Simulation summary

| crystal | space group | case | expt. | theory | volume [Å³/atom] |
|---|---|---|---|---|---|
| PtS | P4$_2$/mmc | uniaxial [001] strain of -2.25% | unstrained PtS (P42/mmc): volume 18.36 Å³/atom (diffraction) | PBE | 19.0 |
| LuScInN$_3$ | I4mm | - | - | PET-MAD-S 1.6 (machine-learned potential) | 12.4 |
| β-Sn | I41/amd | +0.8% biaxial strain in the (001) plane | unstrained Sn (I41/amd): volume 27.06 Å³/atom (298 K, diffraction) | PBEsol | 27.1 |
| antifluorite Li$_2$Se | - | at 1.5 GPa | Li2Se (Fm-3m) at ambient pressure: volume 18.05 Å³/atom (diffraction) | PBEsol | 16.8 |
| ScGaN$_2$ | P3m1 | under biaxial strain of +3% in the (0001) plane | - | RPBE | 13.9 |
| C15 HfW$_2$ | - | uniaxial [111] strain of -0.5% | unstrained HfW2 (Fd-3m): volume 18.28 Å³/atom (diffraction) | PBEsol | 17.8 |
| SiC | P-6m2 | - | SiC (R3m): volume 10.33 Å³/atom (diffraction) | PET-OMAD-S (machine-learned potential) | 8.9 |
| rock-salt LiCl | Fm-3m | at 4 GPa | LiCl (Fm-3m) at ambient pressure: volume 17.00 Å³/atom (diffraction) | PBEsol | 14.9 |
| c-BN | - | under biaxial strain of -3% in the (110) plane | unstrained BN (F-43m): volume 5.91 Å³/atom (diffraction) | PBE | 5.7 |
| cubic spinel ZnGa$_2$O$_4$ | - | - | - | PET-OMat-S (machine-learned potential) | 10.8 |
| cubic ZnS | - | under biaxial strain of +1.5% in the (001) plane | unstrained ZnS (F-43m): volume 19.09 Å³/atom (diffraction) | Stillinger-Weber (force field) | 20.0 |
| Ba2MgWS6 | Fm-3m | - | - | AM05 | 22.6 |
| L12 NbZn$_3$ | Pm-3m | - | volume 15.22 Å³/atom (diffraction) | PET-OMAD-S (machine-learned potential) | 14.6 |
| calcite-type LuBO$_3$ | - | - | volume 11.31 Å³/atom (diffraction) | PET-OMAD-S (machine-learned potential) | 11.6 |
| BaAlGeH | P3m1 | - | volume 21.32 Å³/atom (300 K, diffraction) | PBEsol | 20.7 |
| Rb$_3$KF$_4$ | Pm-3m | - | - | PET-OMAD-S (machine-learned potential) | 21.4 |
| HfNbC | R3m | - | - | r2SCAN | 15.2 |
| C | R-3m | - | C (Fd-3m): volume 5.67 Å³/atom (323 K, diffraction) | GFN1-xTB (tight binding) | 8.7 |
| tetragonal Pt$_2$Si | - | under biaxial strain of -1% in the (001) plane | unstrained Pt2Si (I4/mmm): volume 15.49 Å³/atom (diffraction) | LDA | 15.0 |
| ZrTiC | R3m | - | - | PET-OMat-S (machine-learned potential) | 15.2 |
| wurtzite AlN | P63mc | +1.5% biaxial strain in the (0001) plane | unstrained AlN (P63mc): volume 10.43 Å³/atom (diffraction) | MEAM (force field) | 10.6 |
| InGa$_3$As$_4$ | P-4m2 | - | - | LDA | 23.5 |
| α-Ti | - | under biaxial strain of -0.8% in the (0001) plane | unstrained Ti (P63/mmc): volume 17.64 Å³/atom (diffraction) | MEAM (force field) | 17.4 |
| Pt | Fm-3m | - | volume 15.09 Å³/atom (diffraction) | AM05+SOC | 15.0 |